Calculated properties

At the PET-MAD-S 1.6 (machine-learned potential) level, Li₂Ga intermetallic (space group Cmcm, No. 63) (+2% [010] uniaxial strain) shows a cell volume per atom of 15.5 A^3/atom. Measurements on unstrained Li2Ga (Cmcm) find a volume of 15.83 Å³/atom (diffraction).
According to DFT (PBEsol), wurtzite GaP (space group P6₃mc, No. 186) (biaxial ε_∥ = -1.5%, (112̄0) plane) has a cell volume per atom of 19.6 A^3/atom. Experimentally, unstrained GaP (F-43m) has a volume of 20.24 Å³/atom (diffraction).
According to SCAN, the lead mercury telluride Pb₂Hg₃Te₅ (space group I4̄m2, No. 119) (remark: doubtful: it includes the strain energy of another functional's geometry) has a formation energy per atom of -0.13 eV atom⁻¹.
According to N12, AuCd2AlSe4 (space group I-42m) has a bulk elastic modulus of 56 GPa.
According to rev-vdW-DF2, the cesium potassium bromide CsK₂Br₃ (space group P3̄m1, No. 164) (remark: without LO-TO splitting) has a highest-frequency Γ mode without LO–TO splitting of 146 cm-1.
According to SCAN, Sr₂LiAsO (space group P4/mmm, No. 123) (remark: doubtful: the gap is so narrow that the bands may be inverted) has an electron effective mass of 0.20 mₑ.
According to rev-vdW-DF2, ordered VSe₀.₇₅S₁.₂₅ (space group Cm, No. 8) has a net spin moment of 0.24 Bohr magnetons per atom.
According to B1WC, the zinc bismuth fluoride ZnBi₂F₈ (space group C2/m, No. 12) has a calculated energy gap of 6.04 eV.
At the optB88-vdW level, D022 Al₃Nb (biaxial ε_∥ = -2.4%, (110) plane) (remark: without LO-TO splitting) shows a highest-frequency Γ mode without LO–TO splitting of 375 cm-1.
At the PET-OMat-S (machine-learned potential) level, ZnGePAs (space group R3m, No. 160) (P = 1 GPa) shows a cell volume per atom of 21.8 A^3/atom.
At the PET-OMat-S (machine-learned potential) level, Ag3VTe4 (space group P-43m) (-1% biaxial strain in the (110) plane) shows a lowest optical phonon frequency at Γ (imaginary shown as negative) of 34.47 cm-1.
At the mBEEF level, Zn₂GeSiAs₄ (space group I4̄, No. 82) (remark: doubtful) shows an electron effective mass of 0.18 mₑ.
At the HSE06 hybrid DFT level, Ge₂SSeTe₂ (space group P3m1, No. 156) shows a density of states N(E) averaged over approximately E_F ± 0.2 eV of 0.585 states/eV per atom.
At the rev-vdW-DF2 level, the magnesium aluminum selenide MgAl₂Se₄ (space group R3̄m, No. 166) shows a calculated energy gap of 1.03 eV.
At the GW (G0W0@r2SCAN) level, the copper zinc iodide Cu₂ZnI₄ (space group I4̄2m, No. 121) shows a calculated energy gap of 2.88 eV. When Cu2ZnI4 (I-42m) is measured, the band gap is 3.1 eV (film, optical absorption).
According to r2SCAN meta-GGA, Rh₂Pd₃ intermetallic (space group I4/mmm, No. 139) (constrained to the Rh₂Ni₃ lattice) (remark: doubtful: the cells may be in different spin or electronic states, so their differences needn't come from the stated change) has a density of states N(E) averaged over approximately E_F ± 0.2 eV of 1.319 states/eV per atom.
At the PET-OMat-S (machine-learned potential) level, the niobium aluminum carbide Nb₂AlC (space group R3m, No. 160) (constrained to the Nb₂GaC lattice) (remark: without LO-TO splitting) shows a highest-frequency Γ mode without LO–TO splitting of 635 cm-1.
At the TM level, the calcium silicide CaSi₂ (space group P6/mmm, No. 191) (constrained to the BaSi₂ lattice) shows a density of states N(E) averaged over approximately E_F ± 0.2 eV of 0.517 states/eV per atom.
At the DFT (PBEsol) level, GeSiC (space group P3m1) (at 3 GPa) shows a density of states N(E) averaged over approximately E_F ± 0.2 eV of 0.211 states/eV per atom, an unscreened plasma energy averaged over polarisation directions of 4.942 eV, a basal-plane Drude plasma energy ħω_p of 5.160 eV, a ħω_p,c of 4.475 eV, a ⟨ρλ⟩ (orientational average) of 16.43 10⁻¹⁶ Ω m² and a ρλ perpendicular to the c-axis of 15.66 10⁻¹⁶ Ω m².
According to MS0, the barium silver fluoride BaAg₂F₈ (space group I422, No. 97) has a calculated minimum direct band gap of 2.590 eV.
At the PET-OMat-S (machine-learned potential) level, MnFe₂ intermetallic (space group Cmcm, No. 63) (+2.4% biaxial strain in (100), no Poisson relaxation) shows a lowest optical phonon frequency at Γ (imaginary shown as negative) of 125.9 cm-1.
According to DFT (PBEsol), GaInS₂Se (space group Cm, No. 8) (biaxial ε_∥ = +0.75%, (001) plane) has a lowest optical phonon frequency at Γ (imaginary shown as negative) of 28.55 cm-1.
According to r2SCAN meta-GGA, Cu₃AsSe₃S (space group R3m, No. 160) (P = 1 GPa) (remark: without LO-TO splitting) has a highest-frequency Γ mode without LO–TO splitting of 303 cm-1.
At the r2SCAN+SOC level, the zinc cadmium indium sulfide Zn₃Cd₂In₂S₈ (space group F222, No. 22) (biaxial ε_∥ = -2.4%, (001) plane) shows a strain energy per atom of 6.049 meV atom⁻¹ and an avg. in-plane stress (+ = tension) of -1.796 GPa.